Simulation summary

| formula | symmetry | case | lab value | functional | remark | calculated direct gap Eg,dir [eV] |
|---|---|---|---|---|---|---|
| monoclinic InSe | C2/m | sheet, 1 layer | bulk InSe (layered): smallest direct gap 1.42 eV (optical) | r2SCAN+rVV10 | - | 2.401 |
| PbSb2O6-type CaSb2O6 | P-31m | (11-20) surface, 10.6 Å film | - | PBE+D3(BJ) | - | 1.908 |
| HfO4Sn | Cmmm, #65 | - | - | DFT-PBEsol | - | 2.298 |
| MgO | Fm-3m | - | band gap 7.5 eV (rocksalt, direct) | HSE06@PBE | - | 6.193 |
| AlGaO3 | R-3, #148 | (0001) surface, 8.8 Å thick layer | AlGaO3 (alloy, R-3c): band gap 6.45 eV (film, XPS energy-loss onset) | DFT-PBE | - | 3.751 |
| MgS3Zn2 | Cc, #9 | (010) surface, 5.7 Å thick layer | - | DFT (LDA) | - | 2.543 |
| ordered Cs0.5Rb0.5Cl | P-3m1, #164 | (10-10) surface, 4.0 Å thick layer | - | HSE06@PBE | - | 5.691 |
| KLaHf2O6 | I-42m | (100) surface, 5.7 Å film | - | r2SCAN+D3(BJ) | - | 4.357 |
| lonsdaleite (carbon) | P6_3/mmc, #194 | (10-10) surface, 10.8 Å film with H-terminated surfaces | bulk C (diamond, Fd-3m): smallest direct gap 7.4 eV (single crystal, 300 K, type IIa, optical) | HSEsol | - | 2.759 |
| scandium(III) chloride | R-3, #148 | sheet, 3-layer | - | DFT-HSE06 | - | 5.413 |
| ordered Hf0.5Zr0.5O2 | P2_1/m, #11 | (010) surface, 5.4 Å thick layer | - | HSE06@PBE | - | 4.945 |
| GeO4Ti | Cmmm, #65 | (010) surface, 9.8 Å thick layer | - | DFT-PBE | - | 0.760 |
| antimony oxysulfide | C2/m, #12 | - | - | r2SCAN+D3(BJ) | - | 1.484 |
| CdZnS2 | P3m1 | (11-20) surface, 5.9 Å film | - | HSE06+D3(BJ) | - | 3.422 |
| AlAsGaN | P3m1, #156 | (11-20) surface, 5.3 Å thick layer | - | DFT (LDA) | - | 1.172 |
| ClHf2PS2 | Pm, #6 | sheet, 4-layer | - | PBE+D3(BJ) | doubtful: the gap is so narrow that the bands may be crossed or inverted | 0.185 |